Calculated properties

Q: What does HSE06 hybrid DFT give for Rb5Sc3Sb2Se10 (C2/m)?
A: The calculated band gap is 2.05 eV.

Task: estimate the r2SCAN meta-GGA result for tetragonal OsCaSi (No. 129) (non-spin-polarized).
Answer: calculated band gap 0.00 eV

Task: estimate the DFT (PBE) result for vacancy-ordered double perovskite K₂TeI₆ (No. 14).
Answer: atomic volume 45.6 A^3/atom

Task: estimate the r2SCANh result for trigonal PdK₂F₆ (No. 164).
Answer: E_f -2.35 eV atom⁻¹
When PdK2F6 (P-3m1) is measured, the formation enthalpy is -2040 kJ/mol (at 298 K, by solution calorimetry).

Task: estimate the r2SCAN meta-GGA result for Y2FeIr3 (P63/mmc).
Answer: atomic volume 17.6 A^3/atom

Task: estimate the r2SCAN meta-GGA result for cubic CuY (No. 221).
Answer: density ρ 6.09 g cm⁻³, energy relative to the most stable decomposition products 20 meV per atom, energy of cohesion 4.24 eV atom⁻¹ and Fermi-level density of states 0.54 per eV per atom

Task: estimate the HSE06 hybrid DFT result for orthorhombic FeMnO₄ (No. 74).
Answer: calculated direct gap E_g^dir 3.04 eV and density ρ 4.57 g cm⁻³

Task: estimate the r2SCAN meta-GGA result for tetragonal MnK₃O₄ (No. 121).
Answer: calculated direct gap E_g^dir 2.18 eV